With PET-OMAD-S+D3(BJ) (machine-learned potential), we obtain for Ga3Al4NAs6 (space group R3m) an elastic stiffness c44 of 29.24 GPa, a VRH Poisson's ratio of 0.363, an empirical Vickers hardness estimate of 3.577 GPa, a polycrystalline longitudinal sound velocity of 4.913 km/s, a transverse sound velocity vt of the polycrystalline aggregate of 2.280 km/s and a θD from elastic constants of 280.2 K. With DFT-PBEsol, we obtain for Ge3Si3C (space group Cm) a V/N of 18.0 Å³ per atom. With DFT (LDA), we obtain for ScInBi2O6 (space group R3) (under +6.75% shear between [0001] and [11-20]) (remark: doubtful) a me* of 0.79 m0. Calculations on LaCeNiO4 (space group I4mm) (-1.5% biaxial strain in the (001) plane) with DFT-PBE (remark: doubtful) yield an average DOS within approximately ±0.2 eV of the Fermi level of 0.883 states/eV per atom, a strain energy of 4.463 meV per atom and an average in-plane stress (σxx + σyy)/2 (tensile > 0) of -3.665 GPa. Calculations on CoNi4Si10 (space group Immm) with DFT (LDA) yield an average DOS within approximately ±0.4 eV of the Fermi level of 0.224 states/eV per atom. Calculations on Ru2Ni3Zn (space group P4/mmm) with MACE-MPA-0 (machine-learned potential) yield an elastic stiffness c44 of 134.4 GPa. Calculations on K3Sb2Cl9 (space group P321) (under biaxial strain of +3% in the (0001) plane) with DFT-r2SCAN yield a unit cell dimension a of 7.746 Å, a c lattice constant of 9.025 Å, a ρ of 2.407 g/cm3, a mean NN distance of 2.731 Å, a shortest K–neighbor distance in the first coordination shell of 3.086 Å and a maximum first-shell K–neighbour separation r_max of 3.476 Å. With DFT-PBE, we obtain for InGa2Al3N6 (space group P31m) a wavenumber of the lowest-lying optical phonon at the Brillouin zone centre (negative if imaginary) of 155.1 cm⁻¹, an average ε∞ of 5.466, a n_avg (long-wavelength limit, mean over directions) of 2.338 and a birefringence Δn (ne − no) of 0.047. Calculations on AlNbRu6 (space group P4/mmm) (under biaxial strain of +3.6% in the (001) plane) with DFT-r2SCAN yield a unit cell dimension a of 3.999 Å, a c lattice constant of 7.191 Å, a ρ of 10.49 g/cm3, a mean NN distance of 2.662 Å, a shortest Nb–neighbor distance in the first coordination shell of 2.745 Å and a maximum first-shell Nb–neighbour separation r_max of 2.828 Å. With DFT (LDA), we obtain for Ge2Si (space group I-4m2) a V/N of 21.6 Å³ per atom. Calculations on cubic SrSi2 with DFT-PBE yield a bulk modulus of 60 GPa. As measured, it has a bulk modulus of 50.3 GPa (SrSi2 type). Calculations on MgPb2S2Se (space group P3m1) with DFT (LDA) yield a V/N of 29.2 Å³ per atom. Calculations on beta-SiC with DFT-r2SCAN (remark: doubtful: it includes the strain energy of another functional's geometry) yield an energy relative to the P63mc phase of 0.21 meV per atom. With DFT-PBE, we obtain for NaNbS2 (space group P63/mmc) (under biaxial strain of +3% in the (10-10) plane) a wavenumber of the lowest-lying optical phonon at the Brillouin zone centre (negative if imaginary) of 42.69 cm⁻¹. With DFT-PBE, we obtain for SnSi2O6 (space group C2) a V/N of 14.9 Å³ per atom. Calculations on InAlN2 (space group C2/m) with DFT-PBEsol (remark: without LO-TO splitting) yield a maximum zone-center phonon frequency (no LO-TO splitting) of 683 cm⁻¹. With MACE-MPA-0 (machine-learned potential), we obtain for Ga2CS (space group R3m) ([0001] axis strained uniaxially by -2%) a strain energy of 2.813 meV per atom and a σ (uniaxial, tension positive) of -2.859 GPa. With DFT-PBE, we obtain for Pb2SSe (space group R-3m) a computed Eg of 0.45 eV. As measured, PbS0.5Se0.5 (alloy, Fm-3m) has a band gap of 0.33 eV (300 K). With DFT-PBEsol, we obtain for SnGeSi2O8 (space group Pmmm) (remark: doubtful: it includes the strain energy of another functional's geometry) a formation energy from the elements of -2.09 eV per atom. Calculations on SrZrBi2 (space group R-3m) with DFT-PBEsol yield a formation energy from the elements of -0.62 eV per atom. With DFT-r2SCAN, we obtain for ZrSnS4 (space group Pc) a V/N of 21.3 Å³ per atom. With GLLB-SC, we obtain for SrCaHf2O6 (space group I-42m) (under biaxial strain of -3.6% in the (001) plane) (remark: doubtful) a directionally averaged hole effective mass (harmonic mean) of 1.042 m0. With PBE+U, we obtain for Mn6OF11 (space group Amm2) a maximum site-projected spin moment of 4.690 μB. Calculations on layered LiCoO2 (space group R-3m) (-1.5% biaxial strain in the (11-20) plane) with BLYP yield a strain energy of 3.527 meV per atom and an average in-plane stress (σxx + σyy)/2 (tensile > 0) of -4.535 GPa. Calculations on Cs2SnF6 (space group Fm-3m) with r2SCAN+D3(BJ) yield a formation energy from the elements of -3.03 eV per atom. With DFT-PBEsol, we obtain for AgCu3O2 (space group Cmce) ([100] axis strained uniaxially by +2%) (remark: doubtful) a lattice parameter b of 6.765 Å and a c lattice constant of 8.423 Å. Calculations on NbZrTi2Si4 (space group Pmmm) with DFT-PBEsol yield a unit cell dimension a of 3.630 Å, a lattice parameter b of 4.455 Å, a c lattice constant of 7.584 Å, a ρ of 5.309 g/cm3, a mean NN distance of 2.594 Å and a shortest Nb–neighbor distance in the first coordination shell of 2.678 Å. Calculations on YSc4N5 (space group R-3m) with DFT-PBE yield a unit cell dimension a of 3.252 Å, a c lattice constant of 39.82 Å, a ρ of 4.627 g/cm3 and a mean NN distance of 2.290 Å. Calculations on BAs (space group P63/mmc) with rev-vdW-DF2 yield a V/N of 18.2 Å³ per atom. As measured, BAs (F-43m) has a volume of 13.63 Å³/atom (diffraction). With MACE-MPA-0 (machine-learned potential), we obtain for rock-salt HfC ([001] axis strained uniaxially by -3%) a strain energy of 20.09 meV per atom and a σ (uniaxial, tension positive) of -17.74 GPa. With SevenNet-l3i5 (machine-learned potential), we obtain for baddeleyite-type TaNO ([100] axis strained uniaxially by +1%) a strain energy of 0.862 meV per atom and a σ (uniaxial, tension positive) of 2.527 GPa. Calculations on B20 CoSi (under 6 GPa pressure) with DFT-r2SCAN yield a melting temperature Tm of 2124 K. When CoSi (P213) at ambient pressure is measured, the melting point is 1719 K (polycrystal, DTA).